Calculated properties

crystal  space group  case  theory  remark  result  experiment
Cu2GaCrO4 (copper gallium chromium oxide)  P-3m1  -  r²SCAN+U  -  calculated least direct gap 1.73 eV  Cu2GaCrO4 (alloy, 3-layer polytype, R-3m): smallest direct gap = 3.13 eV (film, 300 K, transmittance)
AgBiF4  P4/mmm  -  r2SCAN  -  energy of formation -2.1 eV/atom  -
TlGeS2  Pnma  -  r²SCAN+rVV10  -  isochoric specific heat at 298 K 0.271 J/(g K)  -
tetragonal thallium indium selenide  I4/mcm  -  r²SCAN + SOC  The undoped crystal's own electrons and holes change the coefficient by 10 μV/K or more up to 10¹⁸ per cm³ at 900 K, and the second set's often at heavier doping and lower temperature too. Those values hang on the gap, and on giving electrons and holes the same relaxation time. r2SCAN usually makes a gap too narrow. HSE06 gives these bands a gap of 0.89 eV  undoped Seebeck coefficient with scattering by density of states (600 K) -106 μV/K; undoped Seebeck coefficient with scattering by density of states (900 K) -81 μV/K  -
Ba2TeO5  C2  -  r2SCAN  without LO-TO splitting  top optical phonon 726 cm-1  -
LiSi2N3  Cmc2_1  for T = 600 K  r2SCAN  -  cubic forces at classical thermal displacements percent of harmonic 16; four phonon percent of heat carrying phonons scattering 12; tunnelling percent of conductivity 3  -
Ba3GaN3 (barium gallium nitride)  P6_3/m  -  r2SCAN  -  volume 23 Å³/atom  -
La2Ti2SiO9  C2/m  holes  r²SCAN + SOC  -  Seebeck coefficient at 600 K (doping 1e+18 per cm³) 771 μV/K; Seebeck coefficient at 600 K (doping 1e+19 per cm³) 573 μV/K; Seebeck coefficient at 600 K (doping 1e+20 per cm³) 375 μV/K; Seebeck coefficient at 600 K (doping 1e+21 per cm³) 183 μV/K  -
nickel sulphate (NiSO4)  P2_1/m  for T = 600 K  r²SCAN+U+rVV10  -  frequency below which heat is carried in 100 nm grains (50%) 79 cm-1; frequency below which heat is carried in 100 nm grains (90%) 245 cm-1  -
silver orthotellurate (Ag6TeO6)  R-3  for T = 300 K  r2SCAN  -  frequency below which heat is carried (50%) 79 cm-1; frequency below which heat is carried (90%) 295 cm-1  -
MgIrO4 (magnesium iridium oxide)  Pnc2  for T = 300 K  r2SCAN  -  lattice thermal conductivity (a) 14 W/(m K); lattice thermal conductivity (b) 21 W/(m K); lattice thermal conductivity (c) 31 W/(m K)  -
CsMnGa2(PO4)3·2H2O  C2/c  -  r²SCAN+U  -  mean on site force constant (Cs) 37 N/m; mean on site force constant (Mn) 155 N/m; mean on site force constant (Ga) 331 N/m; mean on site force constant (H) 269 N/m; mean on site force constant (P) 1019 N/m; mean on site force constant (O) 387 N/m  -